LDA run on MgY₂GeS₆ in P-6m2, 8 GPa finished: density of states within about 0.2 eV of the Fermi energy = 0.264 states/eV per atom
SevenNet-l3i5+D3(BJ) (machine-learned potential) run on Si₂COS in Cc finished: volume per atom = 16 Å³ per atom
PBE run on MgZnIn₄O₈ in F-43m, under biaxial strain of -2% in the (001) plane finished: calculated Eg (direct) = 1.516 eV
PBEsol run on Mn₂OTe in R-3m finished: magnetization M = 0.0 μ_B/atom
PBE+D3(BJ) run on Y₂Se₃ in R-3m, constrained to the La₂Se₃ lattice finished: compression modulus = 10 GPa
PBEsol run on Cu₂CdSnO₄ in P-3m1, ε_[1-100] = -3%, uniaxial (remark: doubtful) finished: magnetization M = 0.1 μ_B/atom
MACE-MPA-0 (machine-learned potential) run on TiSi₃O₈ in Fmm2 finished: volume per atom = 20 Å³ per atom
PBEsol run on CrNbMo₂C₂ in P3m1 finished: bulk resistivity × MFP, c direction = 12.67 10⁻¹⁶ Ω m²
CHGNet 0.3.0 (machine-learned potential) run on SiGe in Pmma finished: volume per atom = 22 Å³ per atom
PBEsol run on ScN in P6₃/mmc, 10 GPa finished: lattice parameter along the a axis = 3.621 Å, cell length c = 4.387 Å, density = 3.930 g/cm³, mean NN distance = 2.091 Å, average Sc-site bond length (5 nearest neighbors) = 2.132 Å [experiment: ScN (phase not stated) at ambient pressure: density 4.21 g/cm³ (theoretical density, cubic)]
PBE run on wurtzite CdTe in P63mc finished: volume per atom = 36 Å³ per atom [experiment: CdTe (F-43m): volume 34.01 Å³/atom (diffraction)]
PBEsol run on MnPtNi₆ in Pmm2 finished: volume per atom = 11 Å³ per atom
PBEsol run on antiperovskite ZnCNi₃ finished: density of states within about 0.2 eV of the Fermi energy = 0.807 states/eV per atom
PBE run on TlGa2Sb3 in I-4m2 finished: volume per atom = 33 Å³ per atom
revTPSS run on PbSiSb2 in R3m finished: calculated bandgap = 0.0 eV
r²SCAN run on Ba₂LaCu₂BiO₇ in Pmm2 finished: volume per atom = 15 Å³ per atom
r²SCAN run on Al₃InN₄ in I4/mmm, ε_[001] = -1.2%, uniaxial finished: strain energy Es = 1.523 meV per atom, uniaxial stress σ (positive in tension) = -4.226 GPa
RPBE run on Li2AuBi in Fm-3m finished: ΔEf = -0.4 eV per atom
PET-OMat-S (machine-learned potential) run on InGaAlN3 in P63mc finished: ΔEf = -0.6 eV per atom
PBEsol run on YSc2InN4 in P4mm finished: elastic-constant Debye temperature TD = 645.2 K
r²SCAN run on K₄Fe₂O₅ in P2₁/c finished: largest single-site spin moment (m_max) = 3.840 μB
PBEsol+D3 run on SeS in P1, P1-type order, 33% pairs of dissimilar atoms finished: volume per atom = 22 Å³ per atom
PET-OMat-S (machine-learned potential) run on FeSi-type RuSi in P213, at 3 GPa finished: volume per atom = 13 Å³ per atom
LDA run on HfZrW₄ in F-43m, under biaxial strain of +1.5% in the (001) plane finished: density of states within about 0.2 eV of the Fermi energy = 0.450 states/eV per atom